DFT results

Formula & Symmetry & System & Theory & Result & lab value \\
\hline
MnAl & #74 & FM state & optB86b-vdW & density of states within about 0.4 eV of the Fermi energy 0.905 states/eV per atom; spin polarisation in the vicinity of the Fermi level -39.22 %; largest local magnetic moment (spin contribution) 1.798 μ_B & MnAl (τ, P4/mmm): ordered moment 1.94 μB (for Mn) \\
La$_2$Au$_6$Al & #164 & uniaxial strain ∥ [0001]: +0.8% & DFT-r2SCAN & mean strain normal to the load axis -0.357 % & - \\
fluorite-type SrCl2 & Fm-3m & - & HSE06+D3 & calculated energy gap 6.64 eV & band gap 7.5 eV (Cl K and L2) \\
CrV$_2$MoN$_4$ & #156 & P3m1 atomic arrangement with 4% mixed pairs & DFT-r2SCAN & density of states within about 0.4 eV of the Fermi energy 0.429 states/eV per atom; total energy with respect to the P3m1 configuration with 9% unlike-atom pairs -26.19 meV per atom & - \\